Simulation summary

[r2SCAN] CuCd2AlS4 [I-4]: mean atomic volume = 21.6 A^3/atom
[MACE-MPA-0 (machine-learned potential)] Y2InSbO7 [Ama2]: B_0 = 150 GPa
[r2SCAN] Pt2SnPb [P-6m2]: crystal density = 13.99 g/cm3, mean nearest-neighbor separation = 2.745 Å, mean Sn–neighbor distance (6 nearest neighbors) = 2.783 Å, mean Pb–neighbor distance (6 nearest neighbors) = 2.815 Å
[SevenNet-l3i5 (machine-learned potential)] SrMn2Sb2 [P-3m1], (0001) in-plane biaxial strain of +2% (remark: not the ground state; doubtful: it relaxed to a cell whose proportions differ from the given one's by over 8%; without LO-TO splitting): top zone-centre optical mode = 126 cm-1
[MACE-MPA-0 (machine-learned potential)] CdHg2In3Sb3Se3 [Cm]: frequency of the lowest Γ-point optical mode (negative values denote imaginary frequencies) = 22.72 cm-1
[HSEsol] HfPt4 [I4/m]: DOS within ~0.2 eV of E_F = 0.691 states/eV per atom
[GAM] Ba2YZrO6 [C2/m], +2.4% biaxial strain in the (001) plane: mean atomic volume = 16.9 A^3/atom
[PBEsol] SnZrSe4 [I-4]: Voigt–Reuss–Hill shear modulus = 6.21 GPa, polycrystalline Young's modulus (Hill) = 16.09 GPa, elastic constant C11 = 17.60 GPa, elastic constant C12 = 6.68 GPa, elastic constant C13 = 14.14 GPa
[r2SCAN] ordered In0.4Al0.6As0.4Sb0.6 [R3m] (remark: doubtful: the gap is so narrow that the bands may be crossed or inverted): computed bandgap energy = 0.03 eV
[LDA] chalcopyrite zinc tin phosphide [I-42d], under uniaxial strain of +1.6% in the [001] direction: frequency of the lowest Γ-point optical mode (negative values denote imaginary frequencies) = 83.74 cm-1
[LDA] Cu2Al3 [P-3m1]: mean atomic volume = 14.2 A^3/atom
[r2SCAN] ordered YSn0.5Ge0.5 [Pm]: computed bandgap energy = 0.00 eV
[r2SCAN+SOC] SrPt2Zn3 [P6/mmm]: DOS within ~0.2 eV of E_F = 0.338 states/eV per atom
[mBEEF] Sr2Mg2HfScPt4 [C222]: mean atomic volume = 22.3 A^3/atom
[MACE-MPA-0+D3(BJ) (machine-learned potential)] CsRbCdMg2O4 [Cm]: mean atomic volume = 17.0 A^3/atom
[LDA] Zr3Ga [Pmmn]: DOS within ~0.2 eV of E_F = 0.969 states/eV per atom
[HSE06] HfV5C3N3 [P3m1] (remark: doubtful: it includes the strain energy of another functional's geometry): ΔE_f = -0.75 eV atom⁻¹
[vdW-DF3-opt1] PbGe2Te3 [Cm], (001) in-plane biaxial strain of -1%: computed bandgap energy = 0.62 eV
[mBEEF] Ru2HfGe2 [I4/mmm]: DOS within ~0.2 eV of E_F = 0.297 states/eV per atom
[LDA] TaNi6Sn [P4/mmm]: DOS within ~0.2 eV of E_F = 0.581 states/eV per atom
[HSE06+BSE] Al3BN4 [P-43m], at 3 GPa: n at 589 nm including e–h interaction = 2.216
[HISS+SOC] PdIn6 [P4/mmm]: DOS within ~0.2 eV of E_F = 0.367 states/eV per atom
[PBEsol] A-type yttrium oxide [P-3m1], (0001) in-plane biaxial strain of +2.4%: strain energy E_s = 12.97 meV/atom, average of the two in-plane principal stresses (tension taken as positive) = 6.405 GPa
[r2SCAN] palmierite-type Ba3Nb2O8, (0001) in-plane biaxial strain of -1.6%: lattice constant a = 5.965 Å, unit-cell edge length c = 21.60 Å, crystal density = 5.433 g/cm3, mean nearest-neighbor separation = 2.031 Å, shortest bond length from Nb to its first coordination sphere = 1.842 Å, distance from niobium to the furthest atom in its first coordination sphere = 1.847 Å; vs measured: unstrained Ba3Nb2O8 (R-3m): a = 6.048, c = 21.289 Å (diffraction)